DFT results

PBEsol run on Rb4SSe (R-3m) finished: Hill shear modulus = 7.44 GPa, VRH Young's modulus = 19.42 GPa, elastic constant C11 = 25.91 GPa, elastic constant C12 = 11.40 GPa, elastic constant C13 = 12.25 GPa
PBEsol run on Au5Sn (R32), at 5 GPa finished: mean density of states in a window of roughly ±0.2 eV centred on EF = 0.262 states/eV per atom
PBEsol+U run on MgVO3 (Cmcm), -2% [001] uniaxial strain finished: maximum site-projected spin moment = 1.036 μB
PET-OMat-S (machine-learned potential) run on alpha-tungsten diphosphide, (100) in-plane biaxial strain of +1.5% finished: atomic volume = 15 Å^3/atom [observed: unstrained WP2 (C2/m): volume 14.60 Å³/atom (diffraction)]
CHGNet 0.3.0 (machine-learned potential) run on stannite-type copper zinc germanium sulfide, (001) in-plane biaxial strain of -1% finished: frequency of the lowest Γ-point optical mode (negative values denote imaginary frequencies) = 55.57 1/cm
LDA run on BiSbAlS4Br (Cm), (001) in-plane biaxial strain of -1.6% finished: E_strained − E_unstrained = 3.556 meV atom⁻¹, mean biaxial stress (tension positive) = -1.556 GPa
r2SCAN run on MoTa3 (Immm), under 8 GPa finished: unit-cell edge length a = 3.202 Å, b-axis lattice constant = 4.584 Å, c-axis length = 9.145 Å, density ρ = 15.80 g/cm³, mean NN distance = 2.733 Å, average distance from the Mo site to its 8 nearest neighbors = 2.754 Å
PBEsol run on chalcopyrite copper aluminum diselenide (I-42d), (100) in-plane biaxial strain of -2% finished: E_strained − E_unstrained = 4.682 meV atom⁻¹, mean biaxial stress (tension positive) = -1.786 GPa
PET-MAD-S 1.6 (machine-learned potential) run on TaIrSi (F-43m) finished: bulk elastic modulus = 208 GPa
PET-MAD-S 1.6 (machine-learned potential) run on TiSiC2 (P-4m2) (remark: without LO-TO splitting) finished: maximum zone-center phonon frequency (no LO-TO splitting) = 750 1/cm
vdW-DF-cx run on lithium nitride (Li3N) (Pm-3m), +1% [001] uniaxial strain finished: E_strained − E_unstrained = 0.455 meV atom⁻¹, uniaxial stress σ (positive in tension) = 1.007 GPa
revTPSS run on Ti6MoWCo4 (I4/mmm) (remark: doubtful: it includes the strain energy of another functional's geometry) finished: E_form = -0.3 eV per atom
r²SCAN+D3(BJ) run on ZrTiAg (I4mm), +2% [100] uniaxial strain finished: atomic volume = 19 Å^3/atom
r2SCAN run on Ba2SrPbPt2O6 (Cm) finished: frequency of the lowest Γ-point optical mode (negative values denote imaginary frequencies) = 29.78 1/cm
r²SCAN+SOC run on dizirconium silicide (Zr2Si) (I4/mcm) finished: mean density of states in a window of roughly ±0.2 eV centred on EF = 0.464 states/eV per atom
RPA@r²SCAN run on V4Au (I4/m) finished: E_form = -0.1 eV per atom
HSE06 run on Hg5Se3Te2 (Imm2) finished: calculated bandgap = 0.0 eV
WC run on ruthenium monoboride (RuB) (P-6m2), +3.6% (11-20) biaxial strain, out-of-plane dimension fixed finished: mean density of states in a window of roughly ±0.2 eV centred on EF = 0.303 states/eV per atom, mean Fermi speed = 6.075 10⁵ m/s
BLYP run on TaCoSi (Cmcm) (remark: doubtful: it includes the strain energy of another functional's geometry) finished: E_form = -0.4 eV per atom
LDA run on Ru5Ni (P-6m2) finished: atomic volume = 13 Å^3/atom
v2-sregTM run on NiSbO2 (C2221), +3% [100] uniaxial strain finished: net spin moment = 0.3 μ_B/atom
r²SCAN+D4 run on Al3NPAs (P3m1), +1% [1-100] uniaxial strain finished: atomic volume = 17 Å^3/atom
Stillinger-Weber (force field) run on HgTe (P42/mnm), +1.5% biaxial strain in the (001) plane finished: E_strained − E_unstrained = 2.416 meV atom⁻¹, mean biaxial stress (tension positive) = 0.709 GPa
PBEsol run on In3BP4 (Amm2) finished: Debye temperature from elastic constants = 302.3 K
mBEEF run on HfSeTe (P3m1) finished: calculated bandgap = 0.0 eV
HSE06+D3 run on rhombohedral Se (R-3), at 8 GPa finished: calculated bandgap = 1.5 eV [observed: Se (rhombohedral (Se6 rings), R-3) at ambient pressure: band gap 1.9 eV]
HSE06 run on Al5N2P2As (R3m) finished: atomic volume = 17 Å^3/atom
PBEsol+D3(BJ) run on SrCa2As2 (P-3m1) finished: average high-frequency dielectric constant = 7.438, n_avg (long-wavelength limit, mean over directions) = 2.727, extraordinary minus ordinary refractive index = 0.104
PBEsol run on Pb5Se4Te (Immm) finished: Debye temperature from elastic constants = 199.1 K
LDA run on MgZnI2 (P63/mmc) finished: hole effective mass (harmonic mean over directions) = 1.194 m_0
r²SCAN+D3(BJ)-ATM run on K2MgSiS4 (I-42m) finished: hole effective mass (harmonic mean over directions) = 1.379 m_0
r2SCAN run on Pb3Ge2Se2Te3 (R3m) (remark: doubtful) finished: hole effective mass (harmonic mean over directions) = 0.184 m_0